Simulation summary

formula  symmetry  method  result  experiment
Hf2Au  I4/mmm  LDA  volume 19 Å³ per atom  volume 20.19 Å³/atom (diffraction)
Mg2Pb  Fm-3m  PBE+D3  longitudinal speed of sound 3.71 km/s; transverse speed of sound 2.18 km/s; Debye temperature 242 K  Debye temperature 275 K (from elastic constants, from measured elastic constants)
tenorite (copper monoxide)  -  optB88-vdW  volume 11 Å³ per atom  volume 10.13 Å³/atom (diffraction)
cubic silicon hexaboride  -  LDA  volume 10 Å³ per atom  volume 10.06 Å³/atom (diffraction)